Simulation summary

At the HSE06 level, Sm$_{4}$GaSbS$_{9}$ [Aea2, No. 41] (single point on the r2SCAN geometry) (remark: 4f levels left out) shows a theoretical minimum vertical gap between the valence and conduction bands of 3.13 eV. Experimentally, it has a band gap of 2.23 eV (orthorhombic).
According to optB88-vdW, Rb$_{2}$ZrF$_{6}$ (rubidium hexafluorozirconate) [P$\bar{3}$m1, No. 164] has a unit-cell edge length a of 6.120 Å and a unit-cell edge length c of 4.766 Å. Experimentally, Rb2ZrF6 (P-3m1) has a = 6.16, c = 4.82 Å (diffraction).
At the r2SCANh level, beta-brass (CuZn) [Pm$\bar{3}$m, No. 221] shows a cell volume per atom of 12.5 A^3/atom. Experimentally, CuZn (Pm-3m) has a volume of 12.77 Å³/atom (diffraction).
At the r2SCAN-L level, FeSi-type OsSi [P213] shows a unit-cell edge length a of 4.788 Å. In the lab, it shows a = 4.728 Å (powder).
According to PBEsol, indium monotelluride-II has a frequency of the q = 0 transverse optical mode of 89.7 cm⁻¹.
According to PET-OMATPES (a learned potential that was trained on r2SCAN), at its own relaxed structure and not DFT's, half-Heusler ZrNiSn [F-43m] has a formation enthalpy of -0.75 eV/atom.
At the HSEsol level, HoB2 [P6/mmm] shows a cell volume per atom of 11.6 A^3/atom. In experiments on it, the volume is 11.85 Å³/atom (diffraction).
According to MACE-MPA-0 (a learned potential that was trained on PBE), at its own relaxed structure and not DFT's, Be$_{2}$SiO$_{4}$ (beryllium silicate) [R$\bar{3}$, No. 148] has a formation enthalpy of -2.73 eV/atom. As measured, it has a formation enthalpy of -2143 kJ/mol (phenacite, 298 K).
At the LAK level, hexagonal Pd2Ge [P-62m] shows a formation enthalpy of -0.44 eV/atom.
According to LAK, wolframite-type magnesium tungstate has a unit-cell edge length a of 4.685 Å, a lattice constant b of 5.712 Å, a unit-cell edge length c of 4.939 Å and an angle β between lattice vectors a and c of 90.44 deg. When it is measured, a = 4.686, b = 5.674, c = 4.927 Å (powder XRD, on the paper's own axes).
At the PBE level, KAl3(SO4)2(OH)6 [R-3m] shows a second-order elastic constant C$_{33}$ of 53.9 GPa, a second-order elastic constant C$_{44}$ of 32.7 GPa and a second-order elastic constant C$_{66}$ of 61.3 GPa.
At the HSEsol level, rock-salt AgCl [Fm-3m] shows a formation enthalpy of -0.58 eV/atom. Experimentally, it has a formation enthalpy of -127 kJ/mol (298.15 K).
At the RPBE level, famatinite-type Cu$_{3}$SbSe$_{4}$ shows a bulk modulus B of 50 GPa.
At the r²SCAN level, Co3Sn2S2 [R-3m] shows a cohesive energy of 4.05 eV/atom.
According to rev-vdW-DF2, K$_{4}$Ge(P$_{2}$S$_{6}$)$_{2}$ [C2/c, No. 15] has a theoretical E$_{g}$ of 1.90 eV. Experiment gives K4Ge(P2S6)2 (monoclinic) a band gap of 3.0 eV (single crystal).
According to PBE+D3, A15 Zr$_{3}$Au [Pm$\bar{3}$n, No. 223] has a formation enthalpy of -0.39 eV/atom.
At the vdW-DF2 level, 1T-vanadium diselenide shows a magnetic moment of 0.35 μ_B/atom.
At the vdW-DF2 level, ottemannite tin sesquisulfide [Pnma, No. 62] shows a theoretical minimum vertical gap between the valence and conduction bands of 0.72 eV.
At the HSEsol level, Cs$_{2}$CrO$_{4}$ (cesium chromate) [Pnma, No. 62] shows a unit-cell edge length a of 8.352 Å, a lattice constant b of 6.217 Å and a unit-cell edge length c of 11.106 Å. Experimentally, it has a = 8.363, b = 6.226, c = 11.135 Å (diffraction, on the paper's own axes).
At the r²SCAN level, hcp zinc [P6$_{3}$/mmc, No. 194] shows a P-wave velocity of 4.29 km s⁻¹, a S-wave velocity V$_{S}$ of 2.42 km s⁻¹ and a characteristic Debye temperature Θ of 321 K. Measurements on it find a longitudinal speed of sound of 4.21 km/s (298 K), a transverse speed of sound of 2440 m/s (rolled) and a Debye temperature of 234 K (hexagonal, mean value).
According to PBEsol, marcasite-type RuSb2 [Pnnm] has a cell volume per atom of 21.0 A^3/atom. As measured, it has a volume of 21.05 Å³/atom (diffraction).
According to BEEF-vdW, TlAsSe2 [No. 14] (remark: it relaxed far from the starting structure) has a formation enthalpy of -0.27 eV/atom.
According to r2SCAN0, tetragonal titanium beryllide has a bulk modulus B of 133 GPa. In experiments on it, the bulk modulus is 136 GPa (ceramic, ultrasonic velocity).
According to r2SCAN+D3, spinel CuRh$_{2}$S$_{4}$ has a magnetic moment of 0.00 μ_B/atom.